Calculated properties

Within optB86b-vdW, L12 Rh3Nb is found to have a polycrystalline shear modulus G of 156 GPa, an isotropic Young's modulus of 393 GPa, a polycrystalline Poisson's ratio ν of 0.256, an elastic stiffness coefficient c11 of 424 GPa, an elastic stiffness coefficient c12 of 191 GPa and an elastic stiffness coefficient c13 of 191 GPa. Within HSEsol, tetragonal Pb2CsBr5 is found to have a polycrystalline shear modulus G of 9.52 GPa, an isotropic Young's modulus of 23.6 GPa, a polycrystalline Poisson's ratio ν of 0.239, an elastic stiffness coefficient c11 of 35.6 GPa, an elastic stiffness coefficient c12 of 19.4 GPa and an elastic stiffness coefficient c13 of 7.8 GPa. Within rVV10, YCu2 (Imma) is found to have a polycrystalline shear modulus G of 21.6 GPa, an isotropic Young's modulus of 59.5 GPa, a polycrystalline Poisson's ratio ν of 0.377, an elastic stiffness coefficient c11 of 128 GPa, an elastic stiffness coefficient c12 of 58.3 GPa and an elastic stiffness coefficient c13 of 88.2 GPa. orthorhombic KCN (Pmmn) was studied in PBE+D3, where its polycrystalline shear modulus G equals 5.92 GPa, its isotropic Young's modulus equals 15.9 GPa and its polycrystalline Poisson's ratio ν equals 0.346. Within r²SCAN+U, mullite-type Mn2BiO5 is found to have a polycrystalline shear modulus G of 72.0 GPa, an isotropic Young's modulus of 185 GPa, a polycrystalline Poisson's ratio ν of 0.287, an elastic stiffness coefficient c11 of 159 GPa, an elastic stiffness coefficient c12 of 105 GPa and an elastic stiffness coefficient c13 of 91.1 GPa. bismuthinite (Bi2S3) (Pnma) was studied in HSEsol, where its polycrystalline shear modulus G equals 19.3 GPa, its isotropic Young's modulus equals 48.6 GPa, its polycrystalline Poisson's ratio ν equals 0.259, its elastic stiffness coefficient c11 equals 37.8 GPa, its elastic stiffness coefficient c12 equals 19.6 GPa and its elastic stiffness coefficient c13 equals 15.8 GPa. As measured, it has a Young's modulus of 41.5 GPa. antifluorite Li2O was studied in DFT-PBE, where its polycrystalline shear modulus G equals 67.9 GPa, its isotropic Young's modulus equals 159 GPa, its polycrystalline Poisson's ratio ν equals 0.168, its elastic stiffness coefficient c11 equals 202 GPa, its elastic stiffness coefficient c12 equals 17.9 GPa and its elastic stiffness coefficient c13 equals 17.9 GPa. Experiment gives it a Young's modulus of 140 GPa (ceramic), a C11 of 202 GPa (300 K, inelastic neutron scattering) and a C12 of 25 GPa. Within revPBE, galenobismutite (Bi2PbS4) (remark: it relaxed far from the starting structure) is found to have a polycrystalline shear modulus G of 12.3 GPa, an isotropic Young's modulus of 31.1 GPa, a polycrystalline Poisson's ratio ν of 0.263, an elastic stiffness coefficient c11 of 29.3 GPa, an elastic stiffness coefficient c12 of 8.1 GPa and an elastic stiffness coefficient c13 of 0.0 GPa. L12 AlNi3 was studied in vdW-DF3-opt2, where its polycrystalline shear modulus G equals 90.1 GPa, its isotropic Young's modulus equals 234 GPa, its polycrystalline Poisson's ratio ν equals 0.297, its elastic stiffness coefficient c11 equals 259 GPa, its elastic stiffness coefficient c12 equals 158 GPa and its elastic stiffness coefficient c13 equals 158 GPa. As measured, it has a shear modulus of 77.8 GPa (L1_2), a Young's modulus of 200 GPa, a Poisson's ratio of 0.305 (polycrystal, 298 K), a C11 of 230 GPa and a C12 of 148 GPa (L1_2, single crystal, 298 K). cubic Cr2ZnO4 (Fd-3m) was studied in rVV10, where its polycrystalline shear modulus G equals 63.9 GPa, its isotropic Young's modulus equals 171 GPa, its polycrystalline Poisson's ratio ν equals 0.341, its elastic stiffness coefficient c11 equals 250 GPa, its elastic stiffness coefficient c12 equals 145 GPa and its elastic stiffness coefficient c13 equals 145 GPa. perovskite SnCaO3 was studied in DFT-PBE, where its polycrystalline shear modulus G equals 77.3 GPa, its isotropic Young's modulus equals 196 GPa, its polycrystalline Poisson's ratio ν equals 0.271, its elastic stiffness coefficient c11 equals 265 GPa, its elastic stiffness coefficient c12 equals 87.5 GPa and its elastic stiffness coefficient c13 equals 101 GPa. When SnCaO3 (Pnma) is measured, the shear modulus is 89.3 GPa (powder, ultrasonic interferometry). Within BEEF-vdW, cubic Y2O3 (Ia-3) is found to have a polycrystalline shear modulus G of 60.7 GPa, an isotropic Young's modulus of 158 GPa, a polycrystalline Poisson's ratio ν of 0.303, an elastic stiffness coefficient c11 of 203 GPa, an elastic stiffness coefficient c12 of 99.2 GPa and an elastic stiffness coefficient c13 of 99.2 GPa. In the lab, it shows a shear modulus of 69.6 GPa (ceramic, 298 K, extrapolated to zero porosity), a Young's modulus of 181.1 GPa (polycrystal, 293 K), a Poisson's ratio of 0.31 (ceramic), a C11 of 224 GPa (cubic) and a C12 of 101 GPa (cubic, single crystal, 298 K). Within HSEsol, cubic ZnTe (F-43m) is found to have a polycrystalline shear modulus G of 25.7 GPa, an isotropic Young's modulus of 66.2 GPa, a polycrystalline Poisson's ratio ν of 0.288, an elastic stiffness coefficient c11 of 74.5 GPa, an elastic stiffness coefficient c12 of 40.9 GPa and an elastic stiffness coefficient c13 of 40.9 GPa. Experiment gives it a shear modulus of 23.5 GPa, a Young's modulus of 61.1 GPa, a Poisson's ratio of 0.3, a C11 of 71.3 GPa (300 K) and a C12 of 40.7 GPa (cubic). Within DFT (LDA), rock salt KBr is found to have a polycrystalline shear modulus G of 9.69 GPa, an isotropic Young's modulus of 25.1 GPa, a polycrystalline Poisson's ratio ν of 0.294, an elastic stiffness coefficient c11 of 50.3 GPa, an elastic stiffness coefficient c12 of 5.3 GPa and an elastic stiffness coefficient c13 of 5.3 GPa. Experiment gives KBr (Fm-3m) a shear modulus of 7.85 GPa, a Young's modulus of 27 GPa, a Poisson's ratio of 0.3 (rocksalt), a C11 of 34.6 GPa (rock-salt, single crystal, 293 K) and a C12 of 5.8 GPa (cubic, single crystal, 298 K). Within optB88-vdW, γ-AlTi is found to have a polycrystalline shear modulus G of 68.0 GPa, an isotropic Young's modulus of 170 GPa, a polycrystalline Poisson's ratio ν of 0.253, an elastic stiffness coefficient c11 of 199 GPa, an elastic stiffness coefficient c12 of 62.0 GPa and an elastic stiffness coefficient c13 of 84.8 GPa. Measurements on AlTi (L1_0 (gamma), P4/mmm) find a Young's modulus of 174.1 GPa (polycrystal, 298 K, single-phase, composition off-stoichiometric, electropolished, tensile test). Measurements on AlTi (γ, P4/mmm) find a shear modulus of 75.7 GPa (298 K) and a Poisson's ratio of 0.238. Within RPBE, euclase (BeAlSiO5H) is found to have a polycrystalline shear modulus G of 87.4 GPa, an isotropic Young's modulus of 216 GPa, a polycrystalline Poisson's ratio ν of 0.236, an elastic stiffness coefficient c11 of 250 GPa, an elastic stiffness coefficient c12 of 71.8 GPa and an elastic stiffness coefficient c13 of 89.2 GPa. Within DFT-r2SCAN, half-Heusler TiNiSn (F-43m) is found to have a polycrystalline shear modulus G of 76.5 GPa, an isotropic Young's modulus of 194 GPa, a polycrystalline Poisson's ratio ν of 0.265, an elastic stiffness coefficient c11 of 247 GPa, an elastic stiffness coefficient c12 of 82.5 GPa and an elastic stiffness coefficient c13 of 82.5 GPa. As measured, it has a shear modulus of 67.5 GPa (half-Heusler, isotropic polycrystal, printed as c44, RUS), a Young's modulus of 171.6 GPa (half-Heusler, polycrystal, hot-pressed, RUS) and a Poisson's ratio of 0.271 (half-Heusler, polycrystal, hot-pressed). cubic NaClO3 was studied in revPBE+D3, where its polycrystalline shear modulus G equals 14.2 GPa, its isotropic Young's modulus equals 36.2 GPa, its polycrystalline Poisson's ratio ν equals 0.275, its elastic stiffness coefficient c11 equals 52.4 GPa, its elastic stiffness coefficient c12 equals 14.0 GPa and its elastic stiffness coefficient c13 equals 14.0 GPa. As measured, NaClO3 (P213) has a shear modulus of 13.56 GPa (cubic, 298 K, Hill average of single-crystal constants, resonance), a Poisson's ratio of 0.277 (cubic, 298 K, Hill average of single-crystal constants, resonance), a C11 of 48.9 GPa (single crystal, 299 K) and a C12 of 14.1 GPa (single crystal, 293 K, ultrasonic). NaCl-type CsF was studied in optB86b-vdW, where its polycrystalline shear modulus G equals 10.9 GPa, its isotropic Young's modulus equals 28.7 GPa, its polycrystalline Poisson's ratio ν equals 0.320, its elastic stiffness coefficient c11 equals 53.9 GPa, its elastic stiffness coefficient c12 equals 12.9 GPa and its elastic stiffness coefficient c13 equals 12.9 GPa. In the lab, it shows a shear modulus of 9.61 GPa (NaCl structure, polycrystal, 298 K, Voigt-Reuss-Hill average of single-crystal constants, from single-crystal elastic constants), a Young's modulus of 25.41 GPa (NaCl structure, polycrystal, 298 K, Voigt-Reuss-Hill average of single-crystal constants, from single-crystal elastic constants), a Poisson's ratio of 0.318 (Voigt-Reuss-Hill average of Haussühl's measured elastic constants), a C11 of 44.06 GPa (NaCl structure) and a C12 of 13.8 GPa (NaCl structure, single crystal, 298 K, adiabatic, ultrasonic). hexagonal CrH (P6_3/mmc) was studied in r²SCAN+D3, where its polycrystalline shear modulus G equals 106 GPa, its isotropic Young's modulus equals 232 GPa, its polycrystalline Poisson's ratio ν equals 0.0944, its elastic stiffness coefficient c11 equals 227 GPa, its elastic stiffness coefficient c12 equals 11.4 GPa and its elastic stiffness coefficient c13 equals 42.0 GPa. zinc blende InSb was studied in PBE+D3, where its polycrystalline shear modulus G equals 19.9 GPa, its isotropic Young's modulus equals 51.5 GPa, its polycrystalline Poisson's ratio ν equals 0.293, its elastic stiffness coefficient c11 equals 58.7 GPa, its elastic stiffness coefficient c12 equals 32.9 GPa and its elastic stiffness coefficient c13 equals 32.9 GPa. Measurements on InSb (F-43m) find a shear modulus of 24.2 GPa (zincblende, isotropic polycrystal average), a Young's modulus of 61.9 GPa (zincblende, isotropic polycrystal average), a Poisson's ratio of 0.298 (isotropic average of measured elastic constants), a C11 of 67.2 GPa (single crystal, 298 K, adiabatic) and a C12 of 37.35 GPa (zincblende, 298 K). Within PBE0, tetragonal Mn3O4 (I4_1/amd) is found to have a polycrystalline shear modulus G of 53.0 GPa, an isotropic Young's modulus of 141 GPa, a polycrystalline Poisson's ratio ν of 0.333, an elastic stiffness coefficient c11 of 286 GPa, an elastic stiffness coefficient c12 of 82.5 GPa and an elastic stiffness coefficient c13 of 102 GPa. Within OFR2, B2 NiTi (Pm-3m) is found to have a polycrystalline shear modulus G of 34.4 GPa, an isotropic Young's modulus of 96.9 GPa, a polycrystalline Poisson's ratio ν of 0.409, an elastic stiffness coefficient c11 of 204 GPa, an elastic stiffness coefficient c12 of 164 GPa and an elastic stiffness coefficient c13 of 164 GPa. When NiTi (Pm-3m) is measured, the Young's modulus is 83 GPa (austenite, approximate), the Poisson's ratio is 0.33 (austenite), the C11 is 180 GPa (B2) and the C12 is 150 GPa (B2). When NiTi (phase not stated) is measured, the shear modulus is 27 GPa (parent (austenite) phase). monoclinic Pb2KCl5 (P2_1/c) was studied in optB88-vdW (remark: it relaxed far from the starting structure), where its polycrystalline shear modulus G equals 12.4 GPa, its isotropic Young's modulus equals 32.4 GPa, its polycrystalline Poisson's ratio ν equals 0.304, its elastic stiffness coefficient c11 equals 46.1 GPa, its elastic stiffness coefficient c12 equals 22.2 GPa and its elastic stiffness coefficient c13 equals 22.7 GPa. Experiment gives it a shear modulus of 11.1 GPa (monoclinic, G55 component) and a Young's modulus of 29.9 GPa (single crystal, E1, along axis 1, approximate). helvine (Mn4Be3Si3O12S) was studied in vdW-DF-cx, where its polycrystalline shear modulus G equals 40.8 GPa, its isotropic Young's modulus equals 110 GPa, its polycrystalline Poisson's ratio ν equals 0.341, its elastic stiffness coefficient c11 equals 155 GPa, its elastic stiffness coefficient c12 equals 94.2 GPa and its elastic stiffness coefficient c13 equals 94.2 GPa. diamond cubic Si (Fd-3m) was studied in optB88-vdW, where its polycrystalline shear modulus G equals 63.6 GPa, its isotropic Young's modulus equals 154 GPa, its polycrystalline Poisson's ratio ν equals 0.210, its elastic stiffness coefficient c11 equals 153 GPa, its elastic stiffness coefficient c12 equals 56.0 GPa and its elastic stiffness coefficient c13 equals 56.0 GPa. When it is measured, the shear modulus is 66.6 GPa (isotropic aggregate from single-crystal data), the Young's modulus is 160 GPa (roughly), the Poisson's ratio is 0.22 (polycrystal, polysilicon), the C11 is 165.64 GPa (diamond, single crystal), the C12 is 63.9 GPa (diamond, single crystal, pure) and the C13 is 63.9 GPa (single crystal, literature standard; sample axes, axes 1 and 2 not cube axes). Within B3LYP, gamma-CuI is found to have a polycrystalline shear modulus G of 13.9 GPa, an isotropic Young's modulus of 36.4 GPa, a polycrystalline Poisson's ratio ν of 0.306, an elastic stiffness coefficient c11 of 42.3 GPa, an elastic stiffness coefficient c12 of 25.6 GPa and an elastic stiffness coefficient c13 of 25.6 GPa. As measured, CuI (F-43m) has a C11 of 45.1 GPa (sphalerite) and a C12 of 30.7 GPa (sphalerite). Within vdW-DF-cx, In (I4/mmm) is found to have a polycrystalline shear modulus G of 8.54 GPa, an isotropic Young's modulus of 24.0 GPa, a polycrystalline Poisson's ratio ν of 0.408, an elastic stiffness coefficient c11 of 66.4 GPa, an elastic stiffness coefficient c12 of 26.4 GPa and an elastic stiffness coefficient c13 of 38.7 GPa. When it is measured, the shear modulus is 3.68 GPa (A6), the Young's modulus is 11 GPa (face-centred tetragonal), the Poisson's ratio is 0.45 (298 K), the C11 is 45.35 GPa (bct, single crystal, 300 K), the C12 is 40.06 GPa (bct, single crystal, 300 K) and the C13 is 41.51 GPa (bct, single crystal, 300 K). Within HSEsol, triclinic FeGeO6H6 (P1) is found to have a polycrystalline shear modulus G of 57.7 GPa, an isotropic Young's modulus of 144 GPa and a polycrystalline Poisson's ratio ν of 0.243. LaRu4Sb12 (Im-3) was studied in HSE06+D3 (remark: perhaps far from converged in the k-mesh), where its polycrystalline shear modulus G equals 62.7 GPa, its isotropic Young's modulus equals 161 GPa, its polycrystalline Poisson's ratio ν equals 0.286, its elastic stiffness coefficient c11 equals 249 GPa, its elastic stiffness coefficient c12 equals 64.4 GPa and its elastic stiffness coefficient c13 equals 64.4 GPa. Experiment gives it a C11 of 167.6 GPa (single crystal, 77 K, ultrasound). diaspore (AlO(OH)) (Pnma) was studied in optB86b-vdW, where its polycrystalline shear modulus G equals 117 GPa, its isotropic Young's modulus equals 281 GPa, its polycrystalline Poisson's ratio ν equals 0.197, its elastic stiffness coefficient c11 equals 333 GPa, its elastic stiffness coefficient c12 equals 89.7 GPa and its elastic stiffness coefficient c13 equals 77.9 GPa. As measured, AlO(OH) (Pnma) has a shear modulus of 117.2 GPa (by Brillouin spectroscopy, on a single crystal). orthorhombic MnBaF4 (Cmc2_1) was studied in r²SCAN+D3, where its polycrystalline shear modulus G equals 23.4 GPa, its isotropic Young's modulus equals 61.9 GPa, its polycrystalline Poisson's ratio ν equals 0.323, its elastic stiffness coefficient c11 equals 145 GPa, its elastic stiffness coefficient c12 equals 42.1 GPa and its elastic stiffness coefficient c13 equals 60.6 GPa.